Computed values

MgHfPd2 in Cmmm; DFT (PBEsol); average DOS within approximately ±0.2 eV of the Fermi level 0.513 states/eV per atom
alpha-NiMoO4 in C2/m, under biaxial strain of +2.4% in the (100) plane; r2SCAN+rVV10; highest spin magnetic moment among all atomic sites 1.666 μ_B; E_strained − E_unstrained 9.514 meV per atom; mean in-plane stress σ_∥ (positive = tensile) 5.198 GPa [experiment: unstrained NiMoO4 (C2/m): ordered moment = 1.45 μB (for Ni, 1.5 K, neutron powder diffraction)]
Sc2PdSb3 in P-4m2, under biaxial strain of +1.5% in the (001) plane; r2SCAN meta-GGA; lattice strain perpendicular to the (001) planes -1.535 %
VGe2 in Pnma; SOGGA; average DOS within approximately ±0.4 eV of the Fermi level 0.715 states/eV per atom
Ag2HgSnS2Se2 in Fmm2; DFT (PBEsol); R(589 nm) 27.28 %; n at 589 nm 2.783; n at 193 nm 1.975; imaginary refractive index (193 nm) 1.860
B4P3As in P3m1; evGW0@r2SCAN; theoretical minimum direct band gap 3.530 eV
Ge4SnSTe4 in R-3m, pressure: 1 GPa; BEEF-vdW; V/N 27.1 Å3/atom
α-TiPt, +1.5% strain applied along the [010] axis; WC; V/N 15.3 Å3/atom [experiment: unstrained TiPt (Pm-3m): volume = 16.26 Å³/atom (diffraction)]